Formula	Space group	System	Theory	Remark	Highest phonon wavenumber at q = 0 (without LO–TO splitting) [cm⁻¹]	observed
HfRuCoZn intermetallic	F-43m	-	HSEsol	without LO-TO splitting	207	-
Au3Zn2Al	Cmmm	-	DFT (r2SCAN)	without LO-TO splitting	252	-
YOI	Pmmn	-	HSE06+D3	without LO-TO splitting	509	-
Ti2Ag intermetallic	I4/mmm	-1% uniaxial deformation along [001]	hybrid DFT (HSE06)	without LO-TO splitting	312	-
Ti3Zn2In intermetallic	P4/mmm	-	hybrid DFT (HSE06)	without LO-TO splitting	232	-
LaFBrI	R3m	-	HSE06+D3	without LO-TO splitting	280	-
magnesium rhodium nickel carbide (MgRh2NiC)	P4/mmm	(110) plane strained biaxially by -1.6%	HISS	without LO-TO splitting	542	-
SnSi3O8	P2/m	-	DFT (PBEsol)	without LO-TO splitting	916	-
Ti3Pt2Si	P4/mmm	-	DFT (PBEsol)	without LO-TO splitting	362	-
aluminum niobium oxide (AlNbO4)	Cmmm	+1.5% uniaxial deformation along [100]	DFT (PBEsol)	without LO-TO splitting	795	-
NbCrCo intermetallic	Imma	at p = 3 GPa	hybrid DFT (HSE06)	without LO-TO splitting	336	-
BiInO3	Pna21	-	DFT (PBEsol)	without LO-TO splitting	569	-
rubidium potassium bromide (RbKBr2)	R-3m	-	DFT (PBEsol)	without LO-TO splitting	124	-
MnNi7 intermetallic	Fm-3m	(001) plane strained biaxially by -1.5%	hybrid DFT (HSE06)	doubtful: the cells may be in different spin or electronic states, so their differences needn't come from the stated change; without LO-TO splitting	316	-
GeSi9	Imm2	-	DFT (r2SCAN)	without LO-TO splitting	512	-
NaPt2Se3	R-3m	-	r2SCAN+D3(BJ)	without LO-TO splitting	228	-
Au5Cu intermetallic	P4/mmm	-	hybrid DFT (HSE06)	without LO-TO splitting	183	-
barium silver arsenide (BaAg2As2)	I4/mmm	in the unit cell of BaAg2Si2	hybrid DFT (HSE06)	without LO-TO splitting	258	-
magnesium mercury zinc telluride (Mg2HgZnTe4)	Pmm2	(100) plane strained biaxially by +1.6%	DFT (r2SCAN)	without LO-TO splitting	257	-
potassium lithium cadmium sulfide (KLiCdS2)	P3m1	-	PET-MAD-S 1.6 (machine-learned potential)	without LO-TO splitting	325	-
gallium aluminum phosphide (GaAlP2)	R3m	(0001) plane strained biaxially by +0.75%	DFT (PBEsol)	without LO-TO splitting	433	-
TiAg2	P4/nmm	-	DFT (PBEsol)	without LO-TO splitting	299	-
cadmium oxide (CdO)	P6_3/mmc	-	PET-OMAD-S (machine-learned potential)	without LO-TO splitting	370	CdO (rocksalt, Fm-3m): highest zone-centre phonon = 262 cm⁻¹ (infrared measurements)
MgCuIn intermetallic	I4mm	-	DFT (PBEsol)	without LO-TO splitting	286	-
SrPdCd4 intermetallic	P-6m2	-	PET-OMat-S (machine-learned potential)	without LO-TO splitting	169	-
MoZrGe2Sb2	P4mm	-	PET-MAD-S 1.6 (machine-learned potential)	without LO-TO splitting	234	-
Al3In2As3Sb2	Imm2	-	DFT (PBEsol)	without LO-TO splitting	345	-
vanadium oxide (VO)	P4/nmm	-	DFT (PBEsol)	without LO-TO splitting	486	-
barium tungsten sulfide (BaWS4)	I4_1/a	-	DFT (PBEsol)	without LO-TO splitting	479	-
3R-MoSe2	R3m	-0.75% uniaxial strain along [11-20]	GFN1-xTB (tight binding)	without LO-TO splitting	291	MoSe2 (2H, P63/mmc): highest zone-centre phonon = 353 cm⁻¹ (few layers, film, 2 layers, 300 K, confocal Raman)
SrCuGe3	I4mm	-	SevenNet-0 (machine-learned potential)	without LO-TO splitting	164	-
Au3In intermetallic	Pm-3m	-	optB86b-vdW	without LO-TO splitting	135	-